First-principles data

According to BLYP, rhombohedral Cd2O6SnTi (R3, no. 146) has a shear modulus (Hill average) of 42.82 GPa, a Young's modulus (Hill average) of 115.8 GPa, a highest zone-centre vibration of the computed cell of 611.3 cm⁻¹, an energy of mixing from CdSnO3 and CdTiO3 in the R-3 structure of 27.88 meV/atom, a Poisson's ratio (Hill average) of 0.352 and a longitudinal speed of sound in a polycrystal of 5.568 km/s.

As measured, CHf (Fm-3m) has a shear modulus of 193 GPa (polycrystal, 298 K, C/Hf 0.967, adjusted to zero porosity), a Young's modulus of 410 GPa (ceramic), a C11 of 500 GPa, a C12 of 114 GPa (B1 NaCl, 298 K), a C44 of 180 GPa (B1 NaCl, 298 K) and a Poisson's ratio of 0.17 (298 K). At the CHGNet 0.3.0 (machine-learned potential) level, B1 CHf shows a shear modulus (Hill average) of 89.52 GPa, a Young's modulus (Hill average) of 238.6 GPa, an elastic constant C11 of 373.4 GPa, an elastic constant C12 of 169.8 GPa, an elastic constant C44 of 82.16 GPa and a Poisson's ratio (Hill average) of 0.333.